- Al₂SeS (space group P-3m1), 2D slab, 2 layers: RPBE+D3 electron affinity χ 3.89 eV
- calcium fluoride hydride (space group F-43m): PBE0@PBE calculated widest band gap in the vicinity of the Fermi level 7.027 eV, calculated energy separation between the highest filled and lowest empty states 7.027 eV
- MgCdSn₂O₆ (space group R3), neutral native O interstitial, 40-atom cell, from the pure elements: SevenNet-l3i5 (machine-learned potential) formation energy 1.81 eV
- (0 0 1) alpha-germanium surface, 10.1 Å film, hydrogen-capped: DFT (PBE) ionization energy 4.75 eV
- γ-InSe (space group R3m), sheet, 1 layer: DFT-LDA cleavage energy 0.17 J m-2
- HfTiB2 (space group Pmn21): DFT (PBEsol) DOS near E_F (about ±0.2 eV) 0.508 states/eV per atom, polycrystalline shear modulus in the Voigt-Reuss-Hill approximation 179.9 GPa, Hill-averaged Young's modulus 419.2 GPa
- MnFeTe2 (space group P-3m1), (10-10) surface, 3.5 Å film: DFT (PBEsol) calculated band gap E_g 0.00 eV
- manganese monosulfide (space group R-3m), neutral native S interstitial, 28-atom cell, S-rich: DFT (PBEsol) formation energy 1.20 eV
- wurtzite AlN (space group P63mc), neutral N interstitial, 36-atom cell, Al-rich: PBE+D3(BJ) (remark: doubtful: it includes the strain energy of another functional's geometry) formation energy 7.48 eV
- wurtzite cadmium(II) sulfide (space group P6₃mc), Au replacing Cd, 1 in 18: DFT (r2SCAN) a-axis lattice constant 4.146 Å, lattice parameter c 6.781 Å, doped-site bond distance d_avg, averaged over the 4 nearest neighbours 2.490 Å, relative variation of the volume per atom -0.620 %
- (10-10) VMoN₂ surface (space group P-3m1), 4.9 Å film: DFT-LDA DOS near E_F (about ±0.2 eV) 0.579 states/eV per atom
- LaPd2Zn (space group P63/mmc): DFT (PBE) DOS near E_F (about ±0.2 eV) 0.412 states/eV per atom
- (1 1 0) copper indium ditelluride surface (space group I-42d), 6.5 Å film: DFT-LDA calculated band gap E_g 0.16 eV; vs expt.: bulk CuInTe2 (I-42d): band gap = 0.95 eV
- indium(III) phosphide, (110) thin film, about 8 Å thick, with Sb for the outermost P: DFT (r2SCAN) ionization energy 4.50 eV
- TaNO (space group C2/m), (110) surface, 3.7 Å film: DFT (PBEsol) electron affinity χ 4.11 eV
- Sb₆SSe₄Te₄ (space group Cm): r2SCAN+D3(BJ) conduction-band effective mass 0.19 m_0